Relaxed structures from a DFT study of Ca on La's site in La2O3 (P-3m1)

They can include metastable forms and reference structures, such as a clean host or a free molecule. Learned potentials proposed many of the starting structures, and made any amorphous part.

A periodic cell (CaLa47O72, charge +2, atomic moments summing to 0.9 μB), relaxed in r2SCAN:
120
Lattice="-11.8058 -6.8161 0 0 -13.6322 0 -7.8705 0 12.2532" pbc="T T T"
O -7.869 -13.611 -0.001
O -4.016 -13.655 0.051
O -5.828 -10.271 0.074
O -1.972 -3.368 0.056
O -0.341 -13.232 0.291
O -1.408 -12.525 1.029
La -4.001 -11.351 1.411
La -9.825 -14.746 1.526
La -5.913 -14.749 1.509
La -11.789 -11.354 1.52
La -7.878 -11.368 1.52
La -5.88 -7.96 1.509
La -1.933 -7.938 1.526
La -3.934 -4.571 1.518
La -7.82 -4.54 1.526
La -2.06 -1.276 1.453
Ca -11.466 -17.999 1.61
La -9.773 -7.942 1.553
O -3.916 -9.116 2.138
O -11.807 -9.037 2.092
O -7.87 -15.899 2.176
O -11.782 -15.847 2.165
O -9.841 -12.484 2.202
O -5.892 -12.461 2.167
O -7.867 -9.088 2.162
O -9.744 -5.701 2.169
O -5.877 -5.7 2.186
O -1.955 -5.678 2.178
O -3.973 -2.308 2.183
O -3.741 -11.473 3.767
O -13.798 -7.808 3.809
O -11.853 -18.213 3.922
O -9.823 -7.968 3.942
O -5.879 -7.982 3.95
O -13.774 -14.766 3.957
O -9.826 -14.759 3.993
O -5.899 -14.737 3.957
O -7.851 -11.371 3.98
O -11.817 -11.309 3.968
O -7.842 -4.538 3.988
O -3.923 -4.535 3.979
La -11.803 -15.922 4.59
La -7.849 -15.898 4.62
La -13.775 -12.501 4.624
La -9.848 -12.477 4.632
La -5.828 -12.472 4.592
La -7.851 -9.099 4.626
La -3.907 -9.147 4.573
La -11.835 -9.025 4.582
La -9.839 -5.675 4.589
La -5.876 -5.703 4.625
La -3.94 -2.244 4.618
La -13.708 -19.299 4.84
O -15.717 -20.422 6.132
O -13.79 -17.067 6.107
O -11.813 -13.61 6.13
O -5.781 -10.293 6.052
O -9.842 -10.197 6.143
O -13.803 -10.085 6.115
O -11.822 -6.846 6.078
O -7.862 -6.839 6.124
O -3.936 -6.835 6.113
O -9.856 -3.438 6.136
O -5.88 -3.354 6.145
O -7.841 -13.634 6.202
La -9.843 -14.758 7.631
La -13.78 -14.735 7.61
La -7.865 -11.384 7.636
La -15.779 -11.304 7.641
La -11.822 -11.333 7.604
La -9.814 -7.992 7.625
La -5.865 -7.94 7.624
La -7.878 -4.572 7.601
La -15.732 -18.159 7.661
La -13.808 -7.959 7.679
La -11.758 -4.527 7.676
La -5.96 -1.102 7.666
O -13.804 -12.454 8.249
O -15.724 -15.894 8.303
O -11.802 -15.886 8.299
O -9.862 -12.482 8.268
O -5.885 -12.476 8.348
O -11.819 -9.064 8.308
O -7.823 -9.112 8.276
O -13.741 -5.675 8.289
O -9.833 -5.724 8.3
O -5.898 -5.671 8.28
O -7.889 -2.302 8.318
O -15.819 -9.028 8.371
O -15.715 -18.159 10.095
O -17.691 -14.757 10.074
O -13.773 -14.737 10.056
O -9.823 -14.742 10.142
O -7.889 -11.372 10.095
O -15.752 -11.315 10.093
O -11.845 -11.344 10.062
O -13.803 -7.966 10.121
O -9.816 -8.001 10.097
O -7.893 -4.577 10.065
O -11.774 -4.531 10.096
O -17.849 -7.881 10.27
La -15.722 -15.879 10.749
La -11.841 -15.89 10.73
La -17.703 -12.494 10.743
La -13.811 -12.483 10.709
La -9.897 -12.452 10.698
La -11.841 -9.065 10.714
La -7.816 -9.089 10.736
La -9.842 -5.738 10.748
La -7.921 -2.391 10.711
La -17.655 -19.203 10.757
La -15.821 -9.045 10.781
La -13.751 -5.672 10.754
O -17.681 -17.032 12.223
O -13.752 -17.031 12.232
O -17.719 -10.265 12.239
O -9.932 -10.131 12.161
O -11.804 -6.806 12.23
O -7.864 -6.795 12.244
O -15.717 -6.805 12.251

A periodic cell (CaLa23O36, charge +2, net moment 1 μB), relaxed in HSE06 with forces of up to 0.37 eV/Å left:
60
Lattice="7.8705 0 -6.1266 -3.9353 6.8161 -6.1266 3.9353 6.8161 6.1266" pbc="T T T"
O 5.904 5.676 -8.288
O 1.969 5.684 -8.218
La 5.86 7.924 -7.691
La 3.943 4.523 -7.622
La 1.864 7.96 -7.564
O 3.985 7.074 -6.257
O 5.773 10.166 -6.259
O 0.039 6.929 -6.196
O 2.073 10.196 -6.232
O 5.976 3.447 -6.09
O 7.842 6.531 -5.931
Ca 7.832 2.004 -4.951
La 4.02 2.301 -4.607
La -2.005 5.65 -4.595
La 1.932 5.693 -4.582
La 5.908 5.722 -4.603
La -0.107 9.051 -4.569
La 3.926 9.094 -4.603
La 7.904 9.072 -4.612
La 5.949 12.583 -4.485
O -0.002 4.559 -4.003
O 3.951 4.622 -4.015
O 1.935 7.97 -3.955
O 5.909 7.968 -3.959
O 3.938 11.406 -3.996
O -2.066 7.921 -3.946
O 7.854 11.335 -3.936
O 5.96 1.157 -3.845
O 7.88 3.889 -3.503
O 7.856 2.825 -2.72
O 9.762 5.662 -2.259
O 0.02 2.256 -2.194
O 3.926 2.335 -2.192
O 1.979 5.698 -2.179
O 5.991 5.712 -2.206
O 7.903 9.095 -2.2
O -0.038 9.006 -2.105
O 3.934 9.084 -2.137
O 1.945 12.502 -2.136
La 9.864 7.924 -1.583
La 1.992 1.159 -1.547
La 0.01 4.512 -1.487
La 3.974 4.582 -1.546
La 1.985 7.966 -1.542
La 5.947 8.013 -1.527
La -0.053 11.345 -1.486
La 3.92 11.358 -1.502
La 7.887 4.763 -1.109
O 1.949 3.461 0.014
O 11.698 6.768 -0.032
O 7.954 6.882 -0.016
O 1.929 10.228 -0.005
O 5.929 10.201 -0.031
O 3.902 6.69 0.086
La 2.067 5.676 1.445
La 3.972 9.101 1.503
La 5.852 5.7 1.617
O 1.995 7.948 2.114
O 3.951 4.483 2.226
O 5.947 7.959 2.161

A periodic cell (CaLa23O36, charge +1), relaxed in HSE06 with forces of up to 0.34 eV/Å left:
60
Lattice="7.8705 0 -6.1266 -3.9353 6.8161 -6.1266 3.9353 6.8161 6.1266" pbc="T T T"
O 1.901 5.755 -8.397
O 5.907 5.687 -8.343
O 3.905 9.05 -8.315
La 3.913 4.579 -7.696
La 5.868 7.926 -7.662
La 2.039 7.935 -7.467
O 5.703 3.614 -6.262
O 3.883 6.803 -6.166
O 2.041 3.439 -6.06
O 0.078 6.862 -6.118
O 1.928 10.154 -6.143
O 5.813 10.229 -6.063
O 7.343 0.413 -5.713
O 6.309 1.032 -4.835
La 3.924 2.332 -4.76
La 5.928 5.634 -4.629
La -1.923 5.681 -4.569
La 0.016 9.071 -4.577
La 7.854 9.057 -4.614
La 5.769 12.323 -4.634
Ca 8.128 2.378 -4.511
La 1.983 5.645 -4.548
La 3.916 9.066 -4.542
O 7.86 11.371 -4.063
O 7.936 4.565 -3.98
O -1.916 7.92 -3.952
O 5.881 7.922 -3.97
O -0.018 4.54 -3.925
O 3.936 4.522 -3.94
O 1.984 7.921 -3.903
O 3.795 11.329 -3.868
O 4.137 2.173 -2.382
O 5.906 5.643 -2.194
O 7.812 9.097 -2.187
O 0.017 2.255 -2.124
O 1.978 5.639 -2.124
O 9.875 5.72 -2.06
O -0.01 9.074 -2.11
O 3.948 9.088 -2.114
O 1.863 12.598 -1.96
La 2.119 1.27 -1.572
La 7.859 4.515 -1.557
La -0.019 4.537 -1.468
La 3.969 4.481 -1.527
La 1.973 7.917 -1.476
La 5.887 7.9 -1.533
La 9.791 8.043 -1.484
La -0.015 11.268 -1.506
La 3.885 11.384 -1.474
O 2.157 3.322 -0.076
O 0.013 6.793 0.008
O 7.711 6.763 0.042
O 2.009 10.2 -0.011
O 3.966 6.781 0.057
La 5.855 5.737 1.54
La 3.93 9.09 1.541
La 2 5.709 1.571
O 1.961 7.97 2.191
O 5.932 8.013 2.172
O 3.938 4.529 2.255

A periodic cell (CaLa23O36, net moment 1 μB), relaxed in HSE06:
60
Lattice="7.8705 0 -6.1266 -3.9353 6.8161 -6.1266 3.9353 6.8161 6.1266" pbc="T T T"
O 1.922 5.791 -8.378
O 5.897 5.729 -8.328
O 3.844 9.043 -8.294
La 3.925 4.569 -7.656
La 5.848 7.968 -7.658
La 2.003 7.942 -7.428
O 5.756 3.687 -6.262
O 2.001 3.461 -6.092
O 0.024 6.838 -6.101
O 3.896 6.819 -6.122
O 1.918 10.198 -6.12
O 5.825 10.239 -6.087
O 6.119 1.072 -4.898
La 3.957 2.293 -4.696
La 5.915 5.647 -4.624
La -1.95 5.703 -4.572
La -0.025 9.094 -4.561
La 7.879 9.054 -4.575
La 5.844 12.393 -4.636
Ca 7.99 2.322 -4.495
La 1.973 5.65 -4.544
La 3.938 9.086 -4.544
O 7.909 4.54 -3.978
O 7.86 11.347 -3.983
O -0.01 4.542 -3.909
O 3.921 4.508 -3.938
O 1.968 7.946 -3.924
O 5.901 7.948 -3.947
O -1.962 7.963 -3.939
O 3.87 11.349 -3.893
O 4.107 2.178 -2.315
O 5.881 5.651 -2.211
O 0 2.279 -2.103
O 1.971 5.671 -2.131
O 9.826 5.713 -2.077
O -0.015 9.084 -2.112
O 3.937 9.096 -2.125
O 7.87 9.069 -2.124
O 1.929 12.549 -2.087
La 2.047 1.223 -1.532
La 3.943 4.491 -1.517
La 7.827 4.529 -1.543
La -0.038 4.563 -1.461
La 1.97 7.939 -1.48
La 5.896 7.9 -1.504
La -0.011 11.328 -1.507
La 3.914 11.385 -1.487
La 9.85 7.999 -1.396
O 2.156 3.342 -0.092
O 7.626 6.709 0.002
O 0.02 6.812 0.031
O 3.958 6.801 0.037
O 2 10.22 0.006
O 0.06 13.587 -0.027
La 5.873 5.72 1.534
La 1.965 5.702 1.568
La 3.926 9.101 1.551
O 3.912 4.545 2.241
O 1.979 7.96 2.195
O 5.919 8.011 2.186

A periodic cell (CaLa23O36, charge -1), relaxed in HSE06:
60
Lattice="7.8705 0 -6.1266 -3.9353 6.8161 -6.1266 3.9353 6.8161 6.1266" pbc="T T T"
O 1.964 5.679 -8.304
O 5.92 5.702 -8.297
O 3.936 9.088 -8.202
La 1.981 7.945 -7.661
La 5.902 7.966 -7.662
La 3.96 4.532 -7.634
O 5.805 3.459 -6.219
O -0.022 6.798 -6.109
O 3.92 6.782 -6.116
O 5.94 10.226 -6.115
La 3.962 2.252 -4.598
La 5.908 5.646 -4.61
La -1.962 5.712 -4.598
La 1.962 5.68 -4.611
La -0.028 9.1 -4.61
La 3.937 9.087 -4.636
La 7.875 9.082 -4.611
La 5.929 12.514 -4.61
Ca 7.871 2.27 -4.451
O 5.932 1.142 -3.97
O 7.865 4.515 -3.97
O 5.9 7.939 -3.979
O -1.987 7.972 -3.969
O 1.962 7.962 -3.979
O 3.949 11.36 -3.979
O -0.004 4.538 -3.942
O 3.925 4.53 -3.95
O 7.89 11.356 -3.949
O 3.948 2.248 -2.171
O 0.001 2.272 -2.154
O 1.96 5.699 -2.186
O 5.906 5.684 -2.178
O 9.814 5.682 -2.171
O 0.003 9.084 -2.177
O 3.937 9.088 -2.206
O 7.861 9.072 -2.186
O 1.989 12.495 -2.187
La 1.955 1.14 -1.483
La 0.006 4.53 -1.483
La 3.915 4.53 -1.507
La 7.861 4.537 -1.535
La 1.972 7.96 -1.528
La 5.897 7.951 -1.528
La 9.849 7.962 -1.484
La 0.001 11.385 -1.507
La 3.941 11.354 -1.528
O 2.064 3.466 -0.093
O 0.005 13.518 -0.092
O 5.885 3.439 0.01
O 0.03 6.804 0.017
O 3.95 6.845 -0.019
O 7.868 6.845 0.017
O 1.986 10.198 -0.017
O 5.872 10.222 -0.019
La 1.939 5.668 1.528
La 5.908 5.685 1.515
La 3.936 9.088 1.523
O 3.93 4.56 2.177
O 1.976 7.95 2.185
O 5.901 7.958 2.185

A periodic cell (CaLa23O36, net moment 1 μB), relaxed in HSE06:
60
Lattice="7.8705 0 -6.1266 -3.9353 6.8161 -6.1266 3.9353 6.8161 6.1266" pbc="T T T"
O 1.938 5.671 -8.309
O 5.935 5.676 -8.305
O 3.944 9.125 -8.219
La 2.017 7.946 -7.677
La 5.865 7.933 -7.673
La 3.946 4.555 -7.64
O 5.836 3.453 -6.211
O 3.923 6.802 -6.173
O -0.007 6.801 -6.115
O 5.933 10.228 -6.115
La 3.995 2.259 -4.628
La -1.912 5.657 -4.574
La 1.979 5.664 -4.616
La 5.93 5.667 -4.608
La -0.038 9.062 -4.647
La 3.908 9.083 -4.623
La 7.851 9.09 -4.623
La 5.856 12.472 -4.584
Ca 7.879 2.364 -4.442
O 5.991 1.116 -4.029
O 3.949 4.535 -3.971
O -2.045 7.93 -4.029
O 1.955 7.943 -3.978
O 5.882 7.951 -3.977
O 7.876 11.388 -3.976
O 0.019 4.511 -3.936
O 7.902 4.577 -3.935
O 3.897 11.359 -3.941
O 3.996 2.255 -2.207
O 1.975 5.68 -2.188
O 5.913 5.697 -2.173
O -0.028 9.041 -2.204
O 3.913 9.083 -2.185
O 7.84 9.101 -2.192
O 0.017 2.242 -2.146
O 9.894 5.726 -2.091
O 1.915 12.518 -2.118
La 2.035 1.188 -1.517
La 0.028 4.514 -1.465
La 3.944 4.537 -1.519
La 7.879 4.573 -1.509
La 1.96 7.927 -1.526
La 5.882 7.966 -1.52
La 9.797 8.031 -1.505
La -0.003 11.255 -1.534
La 3.912 11.351 -1.501
O 2.074 3.445 -0.1
O 5.879 3.437 0.016
O 0.033 6.808 0.015
O 3.942 6.821 0.03
O 7.852 6.838 0.01
O 1.951 10.196 -0.031
O 5.872 10.222 -0.019
O 0.007 13.613 -0.018
La 1.971 5.694 1.548
La 5.872 5.684 1.532
La 3.953 9.064 1.531
O 3.921 4.513 2.196
O 1.958 7.973 2.195
O 5.935 7.963 2.183

A periodic cell (CaLa23O36, charge +2, net moment 1 μB), relaxed in DD-RSH-CAM:
60
Lattice="7.8705 0 -6.1266 -3.9353 6.8161 -6.1266 3.9353 6.8161 6.1266" pbc="T T T"
O 5.898 5.674 -8.288
O 1.969 5.681 -8.213
La 5.865 7.919 -7.691
La 3.938 4.515 -7.63
La 1.857 7.957 -7.563
O 3.998 7.081 -6.252
O 5.764 10.173 -6.263
O 0.047 6.944 -6.205
O 2.104 10.197 -6.244
O 5.964 3.441 -6.1
O 7.843 6.509 -5.919
Ca 7.822 1.986 -4.947
La 4.023 2.303 -4.603
La -2.009 5.653 -4.589
La 1.925 5.692 -4.572
La 5.892 5.737 -4.61
La -0.113 9.053 -4.565
La 3.929 9.097 -4.605
La 7.91 9.074 -4.601
La 5.948 12.584 -4.478
O -0.007 4.564 -4
O 3.941 4.624 -4.017
O 1.934 7.972 -3.957
O 5.913 7.976 -3.96
O 3.937 11.406 -3.987
O -2.07 7.923 -3.939
O 7.856 11.336 -3.935
O 5.958 1.154 -3.838
O 7.877 3.868 -3.503
O 7.865 2.833 -2.729
O 9.766 5.659 -2.269
O 0.022 2.26 -2.193
O 3.929 2.335 -2.194
O 1.978 5.701 -2.179
O 5.995 5.71 -2.219
O 7.9 9.093 -2.2
O -0.038 8.999 -2.102
O 3.932 9.083 -2.141
O 1.942 12.507 -2.129
La 3.976 4.582 -1.553
La 9.865 7.923 -1.587
La 1.988 7.968 -1.553
La 1.994 1.166 -1.549
La 0.009 4.514 -1.484
La 5.946 8.012 -1.536
La -0.055 11.341 -1.496
La 3.919 11.355 -1.51
La 7.892 4.772 -1.112
O 1.957 3.465 0.016
O 11.689 6.765 -0.027
O 7.95 6.875 -0.017
O 1.926 10.233 -0.006
O 5.92 10.188 -0.035
O 3.902 6.68 0.099
La 2.082 5.683 1.442
La 3.974 9.106 1.515
La 5.855 5.705 1.63
O 1.998 7.952 2.111
O 3.958 4.482 2.228
O 5.948 7.961 2.166

A periodic cell (CaLa23O36, charge +1), relaxed in DD-RSH-CAM with forces of up to 0.17 eV/Å left:
60
Lattice="7.8705 0 -6.1266 -3.9353 6.8161 -6.1266 3.9353 6.8161 6.1266" pbc="T T T"
O 1.893 5.753 -8.403
O 5.913 5.685 -8.342
O 3.904 9.048 -8.316
La 3.914 4.581 -7.691
La 5.863 7.922 -7.668
La 2.037 7.931 -7.458
O 5.686 3.619 -6.262
O 3.877 6.807 -6.168
O 0.078 6.864 -6.115
O 1.924 10.142 -6.145
O 5.815 10.243 -6.06
O 2.051 3.442 -6.05
O 7.325 0.426 -5.708
O 6.305 1.04 -4.85
La 3.913 2.344 -4.759
La 5.93 5.628 -4.625
La -1.909 5.671 -4.555
La 0.01 9.07 -4.572
La 7.849 9.057 -4.609
La 5.771 12.325 -4.631
Ca 8.129 2.367 -4.496
La 1.988 5.65 -4.545
La 3.917 9.064 -4.541
O 7.866 11.375 -4.06
O 7.939 4.557 -3.985
O -1.921 7.911 -3.952
O 5.882 7.92 -3.97
O -0.012 4.54 -3.916
O 3.936 4.529 -3.933
O 1.984 7.925 -3.897
O 3.797 11.328 -3.868
O 4.134 2.175 -2.384
O 5.914 5.642 -2.2
O 7.813 9.094 -2.19
O 0.014 2.259 -2.119
O 1.979 5.641 -2.125
O 9.874 5.72 -2.068
O -0.012 9.073 -2.108
O 3.951 9.088 -2.119
O 1.867 12.593 -1.965
La 2.125 1.272 -1.581
La 7.858 4.511 -1.565
La -0.014 4.544 -1.471
La 3.977 4.483 -1.53
La 1.976 7.918 -1.477
La 5.888 7.892 -1.536
La 9.792 8.04 -1.49
La -0.014 11.265 -1.521
La 3.882 11.381 -1.476
O 2.181 3.307 -0.09
O 0.013 6.795 0.009
O 7.705 6.763 0.042
O 2.009 10.2 -0.009
O 3.968 6.783 0.058
La 5.855 5.743 1.539
La 3.926 9.092 1.547
La 1.996 5.711 1.57
O 1.958 7.971 2.191
O 5.924 8.015 2.175
O 3.935 4.53 2.254

A periodic cell (CaLa23O36, net moment 1 μB), relaxed in DD-RSH-CAM:
60
Lattice="7.8705 0 -6.1266 -3.9353 6.8161 -6.1266 3.9353 6.8161 6.1266" pbc="T T T"
O 1.921 5.794 -8.375
O 5.909 5.728 -8.329
O 3.841 9.043 -8.291
La 3.931 4.572 -7.656
La 5.842 7.964 -7.664
La 2.003 7.941 -7.422
O 5.751 3.694 -6.259
O 1.998 3.473 -6.1
O 0.024 6.842 -6.095
O 3.894 6.82 -6.125
O 1.917 10.196 -6.118
O 5.831 10.246 -6.092
O 6.094 1.074 -4.902
La 3.971 2.289 -4.692
La 5.916 5.647 -4.618
La -1.932 5.695 -4.559
La -0.036 9.089 -4.561
La 7.879 9.062 -4.569
La 5.836 12.411 -4.621
Ca 7.961 2.319 -4.474
La 1.977 5.646 -4.539
La 3.937 9.092 -4.537
O 7.91 4.539 -3.975
O 7.863 11.36 -3.983
O -0.005 4.534 -3.902
O 3.924 4.508 -3.938
O 1.969 7.945 -3.93
O -1.985 7.96 -3.943
O 5.902 7.953 -3.948
O 3.869 11.355 -3.889
O 4.11 2.18 -2.319
O 5.883 5.653 -2.216
O -0.004 2.275 -2.099
O 1.972 5.671 -2.134
O 9.829 5.721 -2.073
O -0.022 9.073 -2.12
O 3.935 9.094 -2.131
O 7.871 9.072 -2.126
O 1.921 12.547 -2.071
La 2.062 1.232 -1.545
La 3.947 4.49 -1.521
La 7.827 4.534 -1.543
La -0.033 4.559 -1.462
La 1.969 7.937 -1.49
La 5.899 7.899 -1.508
La -0.017 11.306 -1.518
La 3.917 11.383 -1.489
La 9.841 8.007 -1.4
O 2.175 3.339 -0.107
O 0.105 13.565 -0.068
O 7.61 6.702 -0.005
O 0.025 6.806 0.035
O 3.96 6.805 0.04
O 1.997 10.214 0.007
La 5.869 5.722 1.543
La 1.964 5.708 1.577
La 3.928 9.094 1.558
O 3.905 4.54 2.243
O 1.977 7.964 2.196
O 5.924 8.014 2.188

A periodic cell (CaLa23O36, charge -1), relaxed in DD-RSH-CAM:
60
Lattice="7.8705 0 -6.1266 -3.9353 6.8161 -6.1266 3.9353 6.8161 6.1266" pbc="T T T"
O 1.964 5.681 -8.306
O 5.919 5.702 -8.299
O 3.936 9.088 -8.201
La 1.981 7.946 -7.665
La 5.903 7.965 -7.666
La 3.959 4.532 -7.638
O 5.799 3.462 -6.221
O -0.023 6.798 -6.108
O 3.919 6.782 -6.116
O 5.941 10.226 -6.115
La 3.963 2.251 -4.594
La 5.907 5.646 -4.606
La -1.963 5.713 -4.594
La 1.963 5.68 -4.607
La -0.028 9.101 -4.606
La 3.937 9.087 -4.632
La 7.875 9.082 -4.607
La 5.931 12.514 -4.607
Ca 7.872 2.27 -4.439
O 5.933 1.142 -3.967
O 7.864 4.515 -3.966
O 5.9 7.939 -3.978
O -1.986 7.972 -3.966
O 1.961 7.962 -3.977
O 3.949 11.36 -3.977
O -0.004 4.538 -3.94
O 3.925 4.529 -3.948
O 7.89 11.356 -3.946
O 3.948 2.248 -2.174
O 0.001 2.272 -2.155
O 1.96 5.699 -2.189
O 5.907 5.684 -2.18
O 9.814 5.681 -2.173
O 0.002 9.084 -2.179
O 3.937 9.088 -2.209
O 7.86 9.071 -2.188
O 1.989 12.495 -2.189
La 1.955 1.14 -1.488
La 0.006 4.531 -1.487
La 3.915 4.53 -1.512
La 7.861 4.536 -1.539
La 1.971 7.96 -1.533
La 5.896 7.95 -1.532
La 9.849 7.962 -1.488
La 0.001 11.385 -1.511
La 3.942 11.354 -1.533
O 2.07 3.469 -0.096
O 0.006 13.513 -0.093
O 5.885 3.44 0.01
O 0.031 6.803 0.018
O 3.95 6.846 -0.019
O 7.869 6.846 0.018
O 1.987 10.197 -0.017
O 5.871 10.222 -0.019
La 1.938 5.667 1.533
La 5.908 5.685 1.519
La 3.937 9.088 1.528
O 3.93 4.561 2.179
O 1.976 7.95 2.187
O 5.902 7.959 2.186

A periodic cell (CaLa23O36, net moment 1 μB), relaxed in DD-RSH-CAM with forces of up to 0.15 eV/Å left:
60
Lattice="7.8705 0 -6.1266 -3.9353 6.8161 -6.1266 3.9353 6.8161 6.1266" pbc="T T T"
O 1.932 5.672 -8.307
O 5.939 5.674 -8.302
O 3.946 9.126 -8.207
La 3.941 4.559 -7.655
La 2.019 7.942 -7.684
La 5.866 7.93 -7.678
O 5.816 3.457 -6.218
O 3.92 6.795 -6.176
O -0.021 6.804 -6.108
O 5.943 10.237 -6.113
La 4.003 2.255 -4.618
La -1.905 5.656 -4.558
La 1.978 5.658 -4.604
La 5.931 5.668 -4.593
La -0.044 9.062 -4.634
La 3.905 9.085 -4.619
La 7.85 9.097 -4.622
La 5.849 12.476 -4.565
Ca 7.886 2.357 -4.407
O 5.994 1.118 -4.016
O 3.951 4.535 -3.967
O -2.039 7.927 -4.009
O 1.956 7.939 -3.979
O 5.88 7.952 -3.983
O 7.876 11.397 -3.977
O 0.017 4.511 -3.933
O 7.902 4.567 -3.934
O 3.898 11.36 -3.942
O 3.999 2.253 -2.205
O 1.976 5.681 -2.186
O 5.913 5.698 -2.172
O -0.029 9.041 -2.201
O 3.912 9.081 -2.19
O 7.839 9.104 -2.202
O 0.016 2.238 -2.149
O 9.891 5.725 -2.1
O 1.913 12.521 -2.125
La -0.005 11.251 -1.553
La 2.039 1.195 -1.536
La 0.032 4.504 -1.475
La 3.943 4.532 -1.523
La 7.879 4.578 -1.516
La 1.956 7.928 -1.534
La 5.884 7.966 -1.537
La 9.79 8.036 -1.527
La 3.906 11.352 -1.506
O 2.088 3.445 -0.109
O 5.879 3.439 0.017
O 0.037 6.799 0.017
O 3.947 6.826 0.032
O 7.863 6.843 0.01
O 1.946 10.2 -0.036
O 5.868 10.223 -0.021
O 0.007 13.607 -0.029
La 5.871 5.682 1.538
La 3.956 9.065 1.538
La 1.968 5.696 1.554
O 3.919 4.514 2.192
O 1.957 7.974 2.19
O 5.937 7.964 2.183
